iridium platinum silicide IrPt3Si4 (space group Pm) by PET-MAD-S 1.6 (machine-learned potential) (remark: without LO-TO splitting) → ω_max(Γ) 405 cm⁻¹
ScBN2 (space group P3m1) by PET-MAD-S 1.6 (machine-learned potential) → atomic volume 10.3 Å³/atom
L10 AuCu (space group P4/mmm), +1% (001) biaxial strain by PBEsol → frequency of the lowest Γ-point optical mode (negative values denote imaginary frequencies) 148.1 cm⁻¹
Sn2Si5C2Ge5 (space group R3m), ε_[0001] = -2%, uniaxial by r2SCAN → density of states N(E) averaged over approximately E_F ± 0.4 eV 0.090 states/eV per atom
ordered Mo0.5W0.5S2 (space group P-6m2) by r²SCAN+rVV10 → calculated direct band gap 1.667 eV; vs observed: Mo0.5W0.5S2 (alloy, P63/mmc): smallest direct gap = 1.85 eV (photoluminescence)
GaAl6NAs6 (space group Imm2) by GFN1-xTB (tight binding) (remark: without LO-TO splitting) → ω_max(Γ) 398 cm⁻¹
WSe2, sheet, +2% biaxial strain in its plane by PBE → strain energy per atom 10.01 meV per atom, mean in-plane stress (σ_xx + σ_yy)/2 (negative in compression) 2.633 N/m
fluorite-type purple gold, ε_[111] = +1%, uniaxial by optB88-vdW → density of states N(E) averaged over approximately E_F ± 0.2 eV 0.311 states/eV per atom, mean magnitude of the group velocity on the Fermi surface 10.97 10⁵ m/s, strain energy per atom 0.828 meV per atom, σ (uniaxial, tension positive) 1.281 GPa
Na2YTe2F (space group Cmmm) by PET-MAD-S 1.6 (machine-learned potential) → atomic volume 28.5 Å³/atom
KSnI2Br (space group Amm2) by PET-OMat-S (machine-learned potential) → atomic volume 47.7 Å³/atom
In4B4As3Sb5 (space group Pmm2), -1.5% uniaxial strain along [100] by PBEsol → calculated bandgap 0.00 eV
lithium manganese vanadium oxide Li2MnV3O8 (space group R3m) by r2SCAN → largest local magnetic moment (spin contribution) 4.228 Bohr magnetons
holmium oxytelluride (space group P-3m1) by LAK → calculated bandgap 0.00 eV
yttrium tantalate (space group P-4m2) by PBEsol → orientationally averaged effective hole mass (harmonic average) 1.276 mₑ
scheelite-type zirconium orthosilicate by GLLB-SC → calculated bandgap 7.38 eV; vs observed: ZrSiO4 (phase not stated): band gap = 6.5 eV (approximate)
TaNb7C4N4 (space group C2), +2.4% (001) biaxial strain by PBEsol → atomic volume 11.3 Å³/atom